Formula	Space group	Case	Theory	Remark	Result	observed
rutile TaO2	P4_2/mnm	-	r2SCAN	doubtful	crystallographic density D_x 10.07 g/cm^3; mean distance d_avg of the 6 nearest atoms from the Ta site 2.052 Å	density = 9950 kg/m³
RbMnSb	P4/nmm	-	PBE+U	-	maximum spin magnetic moment on a single atom 4.507 μ_B	ordered moment = 4.22 μB (for Mn, at 9.9 K, by neutron diffraction)
Ba2PbWO6	I4/m	-	PBEsol	-	reciprocal of the direction-averaged inverse hole effective mass 0.411 m_e	-
KCoF4	Amm2	-	PBE+U	-	magnetic moment per atom 0.22 Bohr magnetons per atom	-
YLuTa2O8	C2	(001)-plane biaxial strain: -2.4%	HSE06@PBE	-	calculated direct band gap 6.008 eV	-
HfSi2O6	C2	-	PBE	-	bulk modulus B_0 28 GPa	-
TaPtS4	C2/m	-	PBE+D3(BJ)	-	mean distance d_avg of the 3 nearest atoms from the S site 2.444 Å	-
GeSnSi4N8	P1	-	vdW-DF-C09	-	calculated direct band gap 3.097 eV	-
Sn	Pm-3m	-	r2SCAN+D3(BJ)	-	average Fermi velocity 13.60 10⁵ m/s	-
Ca4SnPbO8	P2/m	-	r2SCAN	-	shortest bond length from O to its first coordination sphere 2.028 Å; maximum first-shell O–neighbour separation r_max 2.536 Å	-
Co2Si	Fm-3m	(110)-layered antiferromagnetic order	PBE	-	magnetic moment per atom 0.00 Bohr magnetons per atom	-
CaPbHf2O6	P4/mmm	-	HSE06@PBE	-	calculated direct band gap 4.485 eV	-
TaSn	P-3m1	-	revPBE	doubtful	DOS near E_F (about ±0.2 eV) 0.625 states/eV per atom	-
MnFe2	Fmmm	-	PET-OMat-S (machine-learned potential)	-	lowest zone-centre optic mode frequency (negative when imaginary) 122.5 cm^-1	-
GeSnO4	Cmmm	-	PBEsol	doubtful	static dielectric constant κ 13.6	-
SnSi3O8	P2/m	-	LDA	-	calculated band gap 2.96 eV	-
TaO2H	P4/mmm	same cell size and shape as TaO2F	r2SCAN	-	average nearest-neighbour interatomic distance 1.957 Å; mean distance d_avg of the 2 nearest atoms from the H site 2.036 Å	-
SrPbTi2O6	P4/mmm	biaxially strained by +2.25% in the (001) plane, cell otherwise fixed	PBEsol	-	average nearest-neighbour interatomic distance 2.136 Å; shortest bond length from Pb to its first coordination sphere 2.820 Å; maximum first-shell Pb–neighbour separation r_max 2.823 Å	-
FePtNi6	P4/mmm	-	PBEsol	-	average volume per atom 11.1 A^3/atom	-
GeC	P-6m2	-	PBEsol+D3(BJ)	-	enthalpy of formation 1.44 eV/atom	-
hexagonal Na3Sb	-	-	GLLB-SC	-	calculated band gap 1.89 eV	band gap = 1.1 eV (α)
Ti2Si3C5	R3m	ε_[1-100] = +1.6%, uniaxial	PBEsol	doubtful	reciprocal of the direction-averaged inverse hole effective mass 1.370 m_e	-
PdIn	Pm-3m	+3% biaxial strain in the (001) plane	PET-MAD-S 1.6 (machine-learned potential)	-	average volume per atom 17.7 A^3/atom	-
CaHfNi2C2	P-4m2	-	AM05	-	average volume per atom 14.0 A^3/atom	-